Task: estimate the GW (G0W0 from PBE) result for TaNbO5 (#6) (-1% uniaxial strain along [100]).
Answer: theoretical VBM–CBM gap 3.0 eV

Q: What does GGA-PBEsol give for YScAlN3 (#44)?
A: The lowest zone-center optical phonon frequency (negative if imaginary) is -218.8 cm^-1.

Task: estimate the GGA-PBE result for Pb2TiMnO6 (#123).
Answer: enthalpy of formation -1.8 eV per atom

Task: estimate the GGA-PBE result for hcp Al (P63/mmc) (-1.6% biaxial strain in the (0001) plane).
Answer: lattice parameter along the a axis 2.811 Å, length of lattice vector c 4.750 Å, density ρ 2.756 g/cm³, average nearest-neighbour interatomic distance 2.811 Å, shortest Al nearest-neighbour distance 2.811 Å and maximum distance from Al to its first-shell neighbors 2.877 Å
As measured, unstrained Al (fcc, Fm-3m) has a density of 2.71 g/cm³.

Task: estimate the GGA-PBE result for CoNiAl2 (#123).
Answer: lattice parameter along the a axis 2.890 Å, length of lattice vector c 5.692 Å, density ρ 5.993 g/cm³ and average nearest-neighbour interatomic distance 2.483 Å

Q: What does HSE06@PBE give for ordered Mg0.5Zn0.5O (#123) (+1.5% biaxial strain in the (001) plane, other dimensions held)?
A: The theoretical VBM–CBM gap is 3.3 eV.
As measured, Mg0.5Zn0.5O (alloy, P63mc) has a band gap of 4.5 eV (film).

Task: estimate the MACE-MPA-0 (machine-learned potential) result for ordered CdS0.5Se0.5 (#166).
Answer: elastic stiffness constant C44 29.75 GPa, VRH Poisson's ratio 0.307, speed of sound (longitudinal, polycrystalline) 4.015 km s⁻¹, transverse sound velocity vt of the polycrystalline aggregate 2.118 km s⁻¹ and elastic-constant Debye temperature TD 250.6 K

Q: What does LAK give for an atomically thin sheet of WSe2?
A: The IP is 5.3 eV.

Task: estimate the MACE-MPA-0 (machine-learned potential) result for Fe7W (#229) (remark: without LO-TO splitting).
Answer: highest-frequency Γ mode without LO–TO splitting 261 cm^-1

Q: What does GGA-PBEsol give for ordered GaP0.375As0.625 (#3) (-0.75% uniaxial strain along [100])?
A: The volume per atom is 22 A^3/atom.

Task: estimate the PBE+U result for Ni4MnVO8 (#44).
Answer: largest on-site spin moment 3.920 Bohr magnetons

Q: What does GGA-PBEsol give for Pb2FeNbO6 (#123) (+1.6% uniaxial strain along [001])?
A: The lattice parameter along the a axis is 3.941 Å, the length of lattice vector c is 8.047 Å, the density ρ is 8.760 g/cm³, the average nearest-neighbour interatomic distance is 2.106 Å, the shortest O nearest-neighbour distance is 1.970 Å and the maximum distance from O to its first-shell neighbors is 2.042 Å.
As measured, unstrained PbNb0.5Fe0.5O3 (alloy, rhombohedral perovskite, R3m) has a density of 8.47 g/cm³ (ceramic, 298 K, X-ray density, X-ray diffraction).

Task: estimate the r²SCAN result for rock-salt YAs (Fm-3m) (remark: without LO-TO splitting).
Answer: highest-frequency Γ mode without LO–TO splitting 177 cm^-1

Q: What does LDA give for BaAl4 (#139) (+1.5% uniaxial strain along [001])?
A: The DOS within ~0.2 eV of EF is 0.282 states/eV per atom.

Task: estimate the r²SCAN result for Y2Sc3N5 (#139).
Answer: theoretical direct gap Eg,dir 0.532 eV

Task: estimate the MACE-MPA-0 (machine-learned potential) result for ordered Mg0.5Zn0.5S0.5Se0.5 (#160).
Answer: enthalpy of formation -1.1 eV per atom